DFT results

* B5AlN4As2 (P3m1): DFT-PBEsol min. optical phonon freq. at Γ (imag. as negative) 63.06 cm-1
* Ba2SrSi6 (R-3, no. 148): DFT-PBEsol formation energy per atom -0.42 eV/atom
* La3In2 (Immm, no. 71), (010) plane strained biaxially by -1.2%: DFT-r2SCAN theoretical band gap E_g 0.00 eV
* NbRh2Hg (I4/mmm), +1% biaxial strain in the (001) plane: DFT-HSE06 theoretical band gap E_g 0.00 eV
* SrInGeH (P3m1, no. 156): DFT-PBEsol G_VRH 33.21 GPa, Young's modulus (Voigt–Reuss–Hill average) 80.04 GPa, C11 117.4 GPa, C12 34.87 GPa, C13 21.29 GPa
* ordered ZnS0.2Se0.8 (R3m, no. 160), (11-20) plane strained biaxially by -2.4%: DD-RSH-CAM theoretical band gap E_g 2.95 eV; vs experimental value: ZnS0.2Se0.8 (P63mc): band gap = 2.84 eV (nanostructure, UV-vis absorption edge)
* ordered ScAl0.5In0.5O3 (P2_1/c, no. 14): DFT-HSE06 density 5.168 g/cm³, ⟨d_NN⟩ 1.958 Å, cell parameter a 5.070 Å, b lattice parameter 5.366 Å, c 9.173 Å, β angle of the conventional unit cell 122.4 °
* Ni2AgSb (Fm-3m): DFT-r2SCAN density 9.955 g/cm³, ⟨d_NN⟩ 2.659 Å, cell parameter a 6.141 Å, mean distance between the silver site and the 8 closest atoms 2.659 Å
* LaRh2Zn2B (P4/mmm, no. 123): mBEEF formation energy per atom -0.61 eV/atom
* Mo2WAl (Fm-3m): PET-OMAD-S (machine-learned potential) min. optical phonon freq. at Γ (imag. as negative) 145.3 cm-1
* La2RhPd (P4/mmm, no. 123): mBEEF density of states N(E) averaged over approximately E_F ± 0.2 eV 0.497 states/eV per atom
* Pd2In3 (P-3m1, no. 164): r²SCAN+SOC atomic volume 19.9 Å³ per atom